Simulation summary

compound	symmetry	case	functional	result	experimental value
YInSc2Al2N6	#5	-1.6% axial strain in the [010] direction	DFT-PBE	lattice constant a 5.569 Å; lattice constant b 9.372 Å; lattice constant c 5.567 Å; density 5.299 g/cm³; mean distance to the nearest neighbour 2.131 Å; shortest distance from In to its first shell of neighbours 2.275 Å	-
TiV4Si3	#140	biaxially strained by -3% in the (001) plane	DFT-PBE	lattice constant a 9.253 Å; lattice constant c 4.844 Å; density 5.379 g/cm³; mean distance to the nearest neighbour 2.429 Å; shortest distance from Ti to its first shell of neighbours 2.422 Å; longest distance from Ti to its first shell of neighbours 2.514 Å	-
Co2HfGa2	#139	+2% axial strain in the [001] direction	DFT-PBEsol	lattice constant a 3.802 Å; lattice constant c 9.832 Å; density 10.18 g/cm³; mean distance to the nearest neighbour 2.417 Å; shortest distance from Hf to its first shell of neighbours 2.939 Å; longest distance from Hf to its first shell of neighbours 3.107 Å	-
Cs2AgGaCl6	#123	under 2 GPa	DFT-PBEsol	lattice constant a 4.981 Å; lattice constant c 10.09 Å; density 4.350 g/cm³; mean distance to the nearest neighbour 2.625 Å; shortest distance from Ag to its first shell of neighbours 2.490 Å; longest distance from Ag to its first shell of neighbours 2.490 Å	-
Si3C2Ge	P3m1	at 2 GPa	DFT-PBEsol	lattice constant a 3.166 Å; lattice constant c 8.752 Å; density 3.953 g/cm³; mean distance to the nearest neighbour 1.967 Å; shortest distance from Ge to its first shell of neighbours 2.324 Å; longest distance from Ge to its first shell of neighbours 2.399 Å	-
ZrTi5N6	C2/m	-1% biaxial strain in the (001) plane	DFT-r2SCAN	lattice constant a 5.223 Å; lattice constant b 9.050 Å; lattice constant c 5.304 Å; density 5.816 g/cm³; mean distance to the nearest neighbour 2.099 Å; shortest distance from N to its first shell of neighbours 2.073 Å	-
1T'-TaTe2	-	-3% axial strain in the [100] direction	PBE+D3(BJ)	lattice constant a 14.06 Å; lattice constant b 3.641 Å; lattice constant c 9.263 Å; density 9.730 g/cm³; mean distance to the nearest neighbour 2.734 Å; shortest distance from Ta to its first shell of neighbours 2.668 Å	TaTe2 (C2/m): a = 14.76, b = 3.63, c = 9.32 Å (X-ray diffraction at room temperature, on the paper's own axes); unstrained TaTe2 (monoclinic, C2/m): density 9.4 g/cm³ (298 K)
Hf3ZrO8	P-4m2	-2% biaxial strain in the (001) plane	DFT-PBE	lattice constant a 3.535 Å; lattice constant c 10.58 Å; density 9.484 g/cm³; mean distance to the nearest neighbour 2.058 Å; shortest distance from O to its first shell of neighbours 2.058 Å; longest distance from O to its first shell of neighbours 2.059 Å	-
Y2InN3	#164	under 15 GPa	DFT-PBEsol	lattice constant a 3.338 Å; lattice constant c 7.899 Å; density 7.292 g/cm³; mean distance to the nearest neighbour 2.325 Å; shortest distance from In to its first shell of neighbours 2.312 Å; longest distance from In to its first shell of neighbours 2.312 Å	-
CaNiHg	Pnma	-	DFT-PBE	lattice constant a 7.227 Å; lattice constant b 4.239 Å; lattice constant c 8.216 Å	-
1T-PdTe2	-	-	rev-vdW-DF2	lattice constant a 4.074 Å; lattice constant c 5.154 Å; density 8.107 g/cm³; mean distance to the nearest neighbour 2.726 Å	a = 4.037, c = 5.126 Å (Cd(OH)2 type, 293 K, X-ray powder diffraction), density 8.33 g/cm³ (Cd(OH)2 (C6) type, single crystal, pycnometry)
ordered W0.5Mo0.5Se0.75Te1.25	#156	biaxially strained by -0.8% in the (0001) plane	rev-vdW-DF2	lattice constant a 3.420 Å; lattice constant c 27.46 Å; density 8.563 g/cm³; mean distance to the nearest neighbour 2.654 Å; shortest distance from W to its first shell of neighbours 2.719 Å; longest distance from W to its first shell of neighbours 2.720 Å	-